According to r²SCAN+D3(BJ)-ATM, HfNF (space group F-43m, no. 216) (-3.6% [111] uniaxial strain) has an average high-frequency dielectric constant of 5.605.
According to r²SCAN+D3(BJ), InGaSSe (space group P-6m2, no. 187) (uniaxial ε_[0001] = -3%, ε⊥ = 0) has a theoretical electronic band gap of 0.89 eV.
At the PET-OMat-S (machine-learned potential) level, Rh₂Co₄Ni (space group Imm2, no. 44) shows a volume of 11.9 A^3/atom.
According to GGA-PBEsol, ordered MnSe₀.₅Te₀.₅ (space group P3m1, no. 156) (remark: not the ground state) has a Debye temperature ΘD from the average sound velocity of 142.0 K.
Experimentally, NiSi (Pnma) has a volume of 12.10 Å³/atom (diffraction). According to GGA-PBEsol, NiSi (space group Fm-3m) has a volume of 12.8 A^3/atom.
According to GGA-PBE, Sr₂TiSnO₆ (space group Amm2, no. 38) (lattice parameters set to Ba₂TiSnO₆ values) has a theoretical direct gap Eg,dir of 2.583 eV.
According to GGA-PBEsol, K2Ca2AsSb (space group P4mm) has an E_f of -0.88 eV/atom.
At the LDA level, CoAl₂ (space group Cmmm, no. 65) (at p = 5 GPa) shows a unit-cell parameter a of 4.069 Å, a b lattice parameter of 12.09 Å, a cell parameter along the c axis of 2.898 Å, a ρ of 5.261 g/cm^3, an average nearest-neighbor distance of 2.429 Å and a shortest Co–X distance (X in the first shell) of 2.411 Å.
Experiment gives TiN (rock-salt (B1), Fm-3m) at ambient pressure a band gap of 0 eV (a metal, no gap). According to MS2, TiN (titanium nitride) (at p = 9 GPa) has a theoretical electronic band gap of 0.00 eV.
At the GGA-PBEsol level, Ti₂TaNbO₈ (space group Pnc2, no. 30) (lattice parameters set to Al₂TaNbO₈ values) (remark: doubtful) shows a density of states within about 0.4 eV of the Fermi energy of 0.519 states/eV per atom.
At the LDA (VWN) level, a nanosheet of MoSTe (uniaxial Δa/a0 = +2%, with a the shortest lattice vector) shows a theoretical direct gap Eg,dir of 1.328 eV.
According to GGA-PBEsol, Hg3Zn2CdS3Se3 (space group P31m) has a volume of 24.7 A^3/atom.
At the LAK level, Ti₂CS (space group P6₃/mmc, no. 194) (remark: doubtful) shows a density of states within about 0.2 eV of the Fermi energy of 0.268 states/eV per atom.
At the PET-MAD-S 1.6 (machine-learned potential) level, Pb2HfNbO6 (space group P4/mmm) (-0.75% biaxial strain in the (001) plane) shows a volume of 13.6 A^3/atom.
Measurements on Sn (Fd-3m) find a volume of 34.19 Å³/atom (diffraction). According to PET-OMat-S (machine-learned potential), α-tin has a volume of 36.8 A^3/atom.
At the SevenNet-l3i5 (machine-learned potential) level, Co₁₅Al₄ (space group P4/mmm, no. 123) (-3% biaxial strain parallel to (001)) shows a volume of 11.5 A^3/atom.